Calculated properties

formula; symmetry; case; theory; remark; result; experimental value
CsF6I; R-3; (10-10) in-plane biaxial strain of -2%; DFT-LDA; -; "E_strained − E_unstrained 2.381 meV atom⁻¹; ⟨σ_∥⟩ (tension positive) -1.212 GPa"; -
AuF6K; R-3; in the unit cell of RbAuF6; RS-DDH; -; calculated minimum vertical band gap 6.838 eV; -
AlBi3Se6; R3m; -; rVV10; doubtful; CBM effective mass 0.17 mₑ; -
InN; P-6m2; -; vdW-DF2; -; volume 14.8 Å^3/atom; InN (P63mc): volume = 15.39 Å³/atom (diffraction)
ordered In0.5Ga0.5As; Pmm2; -; PBEsol+D3(BJ); -; DOS within ~0.2 eV of E_F 0.362 states/eV per atom; -
Cu2In3PdY3; P-62m; -; optB88-vdW; -; "DOS within ~0.4 eV of E_F 0.613 states/eV per atom; ω_max(Γ) of the simulation cell 173.1 cm^-1"; -
CuNO3; R-3c; -; HSEsol; doubtful; CBM effective mass 2.38 mₑ; -
In3Sb2Te6Y; Cm; -; HSE; -; ΔH_f -0.48 eV atom⁻¹; -
Ba2NiO6Te; Fm-3m; -; GGA-PBEsol; not the ground state; volume 13.1 Å^3/atom; Ba2NiO6Te (R-3m): volume = 13.87 Å³/atom (diffraction)
Hg2SeTe; Pmc21; -; r²SCAN; -; ΔH_f -0.21 eV atom⁻¹; -
Au3Hf2Rh; P4mm; -1% uniaxial deformation along [110]; r²SCAN; without LO-TO splitting; highest Γ-point phonon frequency 168 cm^-1; -
Ba4SSr2Te5; Cm; -; TM; doubtful; CBM effective mass 0.38 mₑ; -
Sr4Te3; R-3m; under 1.5 GPa; GGA-PBEsol; -; min. optical phonon freq. at Γ (imag. as negative) 41.67 cm^-1; -
Ca2InNi; P4/mmm; -; HSE; -; volume 24.3 Å^3/atom; -
Ba2LaNbO6; I4/m; -0.8% uniaxial deformation along [100]; revM11; -; calculated minimum vertical band gap 10.33 eV; -
AlGaLiZn2; I-4m2; -; r²SCAN+SOC; -; volume 17.3 Å^3/atom; -